Simulation summary

- Al2 Ga1 P1 Sb2 in Imm2, #44: PBEsol (remark: without LO-TO splitting) top zone-centre optical mode 420 cm⁻¹
- Cr1 Fe1 Mn2 Ti2 in C2/m, #12: PBEsol (remark: without LO-TO splitting) top zone-centre optical mode 405 cm⁻¹
- B3 Ga1 P4 in P3m1, #156: MACE-MPA-0 (machine-learned potential) (remark: without LO-TO splitting) top zone-centre optical mode 614 cm⁻¹
- NbPt2 in Immm, -0.8% biaxial strain in the (001) plane: PBEsol (remark: without LO-TO splitting) top zone-centre optical mode 207 cm⁻¹
- As1 Cu3 S4 in P4̄3m, #215, uniaxial strain ε = -1% along [110]: PBEsol (remark: without LO-TO splitting) top zone-centre optical mode 333 cm⁻¹
- N1 Ti2 in P3̄m1, #164, +2.4% shear deformation between [112̄0] and [11̄00]: LDA (remark: without LO-TO splitting) top zone-centre optical mode 630 cm⁻¹
- NiSi2 in Fm-3m, +2.4% biaxial strain in the (111) plane: PBEsol (remark: without LO-TO splitting) top zone-centre optical mode 332 cm⁻¹
- Pd1 Ti5 in Cmmm, #65: MACE-MPA-0 (machine-learned potential) (remark: without LO-TO splitting) top zone-centre optical mode 212 cm⁻¹
- Cu1 Ga2 Li1 Se4 in I4̄2m, #121, at the lattice parameters of LiCuAl₂Se₄: HSE06 (remark: without LO-TO splitting) top zone-centre optical mode 382 cm⁻¹
- S1 Se3 Sr4 in Pmmm, #47: PBEsol (remark: without LO-TO splitting) top zone-centre optical mode 205 cm⁻¹
- Ag1 F3 in P6₃22, #182, at the lattice parameters of CuF₃: PBEsol (remark: without LO-TO splitting) top zone-centre optical mode 620 cm⁻¹
- Co1 Cr1 N2 in P6₃mc, #186: HSE06 (remark: doubtful: a missing or small moment may come from starting with too little spin, or none; without LO-TO splitting) top zone-centre optical mode 937 cm⁻¹
- Cd1 O6 Ta2 in Imm2, #44, at the lattice parameters of ZnTa₂O₆: r2SCAN (remark: without LO-TO splitting) top zone-centre optical mode 986 cm⁻¹
- Cd1 Cu2 Se2 Si1 Te2 in Fmm2, #42: PBEsol (remark: without LO-TO splitting) top zone-centre optical mode 372 cm⁻¹
- Ga1 In5 Sb6 in P3m1, #156: PBEsol (remark: without LO-TO splitting) top zone-centre optical mode 198 cm⁻¹
- B1 Ga2 P3 in P3m1, #156: LDA (remark: without LO-TO splitting) top zone-centre optical mode 728 cm⁻¹
- SiH3I in Pmn21, on the lattice of SiH3Br: LDA (remark: without LO-TO splitting) top zone-centre optical mode 2147 cm⁻¹
- Cs1 Cu1 Se1 in Cmcm, #63, uniaxial strain ε = -1.2% along [100]: HSE06 (remark: without LO-TO splitting) top zone-centre optical mode 324 cm⁻¹
- As4 Ga5 N1 in Imm2, #44: PET-OMat-S (machine-learned potential) (remark: without LO-TO splitting) top zone-centre optical mode 534 cm⁻¹
- Te1 Zn1 in P6₃mc, #186, under 4 GPa pressure: HSE06 (remark: without LO-TO splitting) top zone-centre optical mode 218 cm⁻¹; vs experiment: Te1 Zn1 (zinc blende, F-43m) at ambient pressure: highest zone-centre phonon = 177 cm⁻¹ (single crystal, 300 K, off-resonance Raman)
- zircon-type BiVO₄, +0.8% biaxial strain parallel to (001): r2SCAN (remark: without LO-TO splitting) top zone-centre optical mode 870 cm⁻¹; vs experiment: unstrained BiVO4 (I41/amd): highest zone-centre phonon = 858 cm⁻¹ (Raman)
- LiSePS in Pm: PBEsol (remark: without LO-TO splitting) top zone-centre optical mode 514 cm⁻¹
- Br3 Rh1 in C2/m, #12, under 1 GPa pressure: HSE06+D3 (remark: without LO-TO splitting) top zone-centre optical mode 274 cm⁻¹
- HgGaAsS in R3m: BEEF-vdW (remark: without LO-TO splitting) top zone-centre optical mode 302 cm⁻¹